Simulation summary

We ran PET-OMAD-S (machine-learned potential) on Li$_2$PtCd (space group #216) and found that its atomic volume is 16 A^3/atom. When hafnium titanate (space group #31) (at p = 6 GPa) is calculated with PET-MAD-S 1.6 (machine-learned potential), the atomic volume is 11 A^3/atom. We ran DFT (PBEsol) on InGaAl2As3Sb (space group P21) (at 1.5 GPa) and found that its atomic volume is 25 A^3/atom. We ran WC on Zn5SSe4 (space group R3m) and found that its atomic volume is 22 A^3/atom. When TaNbV$_2$N$_4$ (space group #6) (-1.5% axial strain in the [100] direction) is calculated with PET-OMat-S (machine-learned potential), the atomic volume is 10 A^3/atom. We ran MACE-MPA-0 (machine-learned potential) on Al$_6$C$_3$P$_2$ (space group #166) and found that its atomic volume is 14 A^3/atom. When bcc indium metal is calculated with r2SCAN meta-GGA, the atomic volume is 27 A^3/atom. In the lab, In (I4/mmm) shows a volume of 26.14 Å³/atom (diffraction). When MnCo$_7$ (space group #123) (ε$_{biax}$ = +1% in the (110) plane) is calculated with MEAM (force field), the atomic volume is 11 A^3/atom. When TiPt$_2$CoSi$_4$ (space group #6) (+1.5% axial strain in the [010] direction) is calculated with DFT (PBE), the atomic volume is 15 A^3/atom. We ran MACE-MPA-0+D3(BJ) (machine-learned potential) on CuSbCl4 (space group P2/m) and found that its atomic volume is 24 A^3/atom. When Li$_4$SiGeO$_6$ (space group #8) (-2.4% axial strain in the [001] direction) is calculated with vdW-DF2, the atomic volume is 11 A^3/atom. We ran r2SCAN+D3(BJ) on AlPTe4 (space group I222) and found that its atomic volume is 34 A^3/atom. When Cr3MnSi4 (space group R3) (-0.8% biaxial strain in the (0001) plane) is calculated with MACE-MPA-0 (machine-learned potential), the atomic volume is 12 A^3/atom. We ran SevenNet-0 (machine-learned potential) on CrNiTe2 (space group P-3m1) (+3% uniaxial strain along [11-20]) and found that its atomic volume is 20 A^3/atom. We ran EAM (force field) on MoW3 (space group P2/m) and found that its atomic volume is 16 A^3/atom. We ran r2SCAN meta-GGA on TaMo$_3$As$_4$ (space group #36) and found that its atomic volume is 17 A^3/atom.